First-principles data

Within r²SCAN+rVV10, monoclinic CdI<sub>2</sub> (cadmium iodide) [P2<sub>1</sub>/c, No. 14] is found to have a V/N of 41.0 A^3/atom. When CdI2 (P3m1) is measured, the volume is 35.47 Å³/atom (diffraction).
CaCeBi2O6 [P-1] was studied in DFT-r2SCAN, where its V/N equals 15.1 A^3/atom.
Within DFT-r2SCAN, Ni2Cu5Zn4 [Immm] is found to have a V/N of 11.8 A^3/atom.
Within DFT-PBE, rhombohedral Sr-Cu compound Sr<sub>4</sub>Cu<sub>13</sub> [R-3m, No. 166] is found to have a V/N of 20.8 A^3/atom.
Within r²SCAN+rVV10, tetragonal LiOH [P4/nmm, No. 129] is found to have a V/N of 8.5 A^3/atom. In the lab, it shows a volume of 9.08 Å³/atom (diffraction).
tetragonal La-Ru-Be-Ga compound LaRu<sub>2</sub>BeGa<sub>2</sub> [P4/mmm, No. 123] was studied in DFT-r2SCAN, where its V/N equals 17.2 A^3/atom.
Within DFT-r2SCAN, monoclinic K<sub>3</sub>Cu<sub>8</sub>S<sub>6</sub> (potassium copper sulfide) [C2/m, No. 12] is found to have a V/N of 18.3 A^3/atom. In the lab, it shows a volume of 18.72 Å³/atom (diffraction).
Within DFT-r2SCAN, cubic Rh<sub>2</sub>CuGe (rhodium copper germanide) [Fm-3m, No. 225] is found to have a V/N of 13.1 A^3/atom.
rhombohedral Y-Sc-Ni compound Y<sub>2</sub>ScNi<sub>2</sub> [R-3, No. 148] was studied in DFT-r2SCAN, where its V/N equals 21.0 A^3/atom.
rhombohedral TmBiS<sub>3</sub> (thulium bismuth sulfide) [R-3, No. 148] was studied in DFT-r2SCAN, where its V/N equals 25.8 A^3/atom.
orthorhombic Bi<sub>2</sub>ZnO<sub>4</sub> (bismuth zinc oxide) [Pbcn, No. 60] was studied in r²SCAN+D4, where its V/N equals 16.1 A^3/atom.
tetragonal La-Y compound LaY [P4/nmm, No. 129] was studied in DFT-PBE, where its V/N equals 34.9 A^3/atom.
orthorhombic Pr<sub>2</sub>Rh<sub>3</sub>Ge<sub>5</sub> (praseodymium rhodium germanide) [Ibam, No. 72] was studied in DFT-r2SCAN, where its V/N equals 18.5 A^3/atom.
Within DFT-r2SCAN, MgCu2-type BaRh<sub>2</sub> is found to have a V/N of 20.3 A^3/atom.
LaBN2 [Cmc21] was studied in r²SCAN+rVV10, where its V/N equals 13.3 A^3/atom. In experiments on LaBN2 (P-1), the volume is 12.64 Å³/atom (diffraction).
cubic Zn<sub>4</sub>B<sub>6</sub>O<sub>12</sub>Te [I-43m, No. 217] was studied in DFT-r2SCAN, where its V/N equals 10.1 A^3/atom.